SrSn2O3 in Pnma
functional: r2SCAN meta-GGA
electronic permittivity by r2SCAN: 6.01

Rb2SeCl4 in P4/mmm
functional: r2SCAN meta-GGA
electronic permittivity by r2SCAN: 2.74

BiB3O6 in Pca21
functional: r2SCAN meta-GGA
electronic permittivity by r2SCAN: 4.15
lab value: BiB3O6 (monoclinic, C2): electronic permittivity = 3.3 (single crystal, along c, 300 K, polarized IR reflectivity)

triclinic InSb₂Se in P1̄
functional: r2SCAN meta-GGA
electronic permittivity by r2SCAN: 11.98

hexagonal In₂SrP₂ in P6₃/mmc
functional: r2SCAN meta-GGA
electronic permittivity by r2SCAN: 9.95

Sc2TiO5 in Cmcm
functional: r2SCAN meta-GGA
electronic permittivity by r2SCAN: 4.44

wolframite-type TaScO₄ in P2/c
functional: r2SCAN meta-GGA
electronic permittivity by r2SCAN: 4.67

monoclinic MgKSbTe₃ in P2₁/m
functional: r2SCAN meta-GGA
electronic permittivity by r2SCAN: 8.37

orthorhombic GaCdSbSe in Pca2₁
functional: r2SCAN meta-GGA
electronic permittivity by r2SCAN: 9.57

trigonal Nb₂CdBa₃O₉ in P3̄m1
functional: r2SCAN meta-GGA
electronic permittivity by r2SCAN: 4.62

chalcopyrite CdSiAs₂
functional: r2SCAN meta-GGA
electronic permittivity by r2SCAN: 11.38
lab value: electronic permittivity = 11.6 (in the basal plane)

orthorhombic ZnCu₂SiS₄ in Pmn2₁
functional: r2SCAN meta-GGA
electronic permittivity by r2SCAN: 6.65

monoclinic In₈Ba₈O₁₉ in Cm
functional: r2SCAN meta-GGA
electronic permittivity by r2SCAN: 4.39

tetragonal AlGaCu₂Te₄ in I4̄
functional: r2SCAN meta-GGA
electronic permittivity by r2SCAN: 9.99

monoclinic Ag₂TeS₃ in Cc
functional: r2SCAN meta-GGA
electronic permittivity by r2SCAN: 8.96

cubic Ga₈As₇P in F4̄3m
functional: r2SCAN meta-GGA
electronic permittivity by r2SCAN: 11.26
lab value: GaP0.125As0.875 (alloy): electronic permittivity = 10.231 (single crystal, 87 K, infrared optical measurement)

tetragonal In₂S₃ in I4₁/amd
functional: r2SCAN meta-GGA
electronic permittivity by r2SCAN: 6.34
lab value: electronic permittivity = 6.5

trigonal Cu₂PbSiS₄ in P3₂21
functional: r2SCAN meta-GGA
electronic permittivity by r2SCAN: 8.06

trigonal ZrBaTeO₆ in P3̄1c
functional: r2SCAN meta-GGA
electronic permittivity by r2SCAN: 3.37

orthorhombic Ca₂BiO₆As in Cmc2₁
functional: r2SCAN meta-GGA
electronic permittivity by r2SCAN: 3.55

rhombohedral IrY₃O₆ in R3̄
functional: r2SCAN meta-GGA
electronic permittivity by r2SCAN: 4.65

orthorhombic Ga₂SrSe₄ in Cccm
functional: r2SCAN meta-GGA
electronic permittivity by r2SCAN: 5.81

olivine-type ZnEr₂S₄
functional: r2SCAN meta-GGA
electronic permittivity by r2SCAN: 5.54

triclinic ZrCaGeO₅ in P1̄
functional: r2SCAN meta-GGA
electronic permittivity by r2SCAN: 3.65

tetragonal GaCd₂AgTe₄ in I4̄
functional: r2SCAN meta-GGA
electronic permittivity by r2SCAN: 8.68

tetragonal GaInAg₂Se₄ in I4̄
functional: r2SCAN meta-GGA
electronic permittivity by r2SCAN: 8.01

Sb4Se3S3 in P21/m
functional: r2SCAN meta-GGA
electronic permittivity by r2SCAN: 12.35

orthorhombic Mg₇Ba₆F₂₆ in Immm
functional: r2SCAN meta-GGA
electronic permittivity by r2SCAN: 2.27

trigonal TlAs₃O₈ in P3̄
functional: r2SCAN meta-GGA
electronic permittivity by r2SCAN: 3.40

tetragonal ZnAg₂GeS₄ in I4̄2m
functional: r2SCAN meta-GGA
electronic permittivity by r2SCAN: 6.57

monoclinic Cd₂Hg₂MgTe₅ in C2
functional: r2SCAN meta-GGA
electronic permittivity by r2SCAN: 8.56

tetragonal Ga₂ZnS₄ in P4̄2m
functional: r2SCAN meta-GGA
electronic permittivity by r2SCAN: 5.60